formula; symmetry; theory; E_form [eV per atom]; experiment
D0a Cu3Al; -; r2SCAN meta-GGA; -0.20; Cu3Al (phase not stated): formation enthalpy = -16.8 kcal/mol (298 K)
SrAlSiN3; P21, monoclinic; r2SCAN meta-GGA; -1.47; -
ZnIn2SnSb4; I-42m, tetragonal; r²SCAN+rVV10; -0.14; -
AgNi3O2F6; P-3m1; r²SCAN+U; -1.55; -
Hf8C3N4; C2/m, monoclinic; r2SCAN meta-GGA; -1.50; -
ZnSO4 (zinc sulfate); I-4, tetragonal; r2SCAN meta-GGA; -1.55; ZnSO4 (Pnma): formation enthalpy = -983 kJ/mol (powder, standard thermochemical table)
Zn2TiON2; Cmc21, orthorhombic; r2SCAN meta-GGA; -1.24; -
Ag3PTe4; Pmn21, orthorhombic; r²SCAN+rVV10; 0.04; -
BaAlBO4; Cm, monoclinic; r²SCAN+rVV10; -3.13; -
Fe6CoSi; P4/mmm, tetragonal; r2SCAN meta-GGA; -0.15; -
LiAlGeS4; I-4, tetragonal; r²SCAN+rVV10; -1.00; -
Na3AsS4 (sodium thioarsenate); P-421c, tetragonal; r²SCAN+rVV10; -0.93; -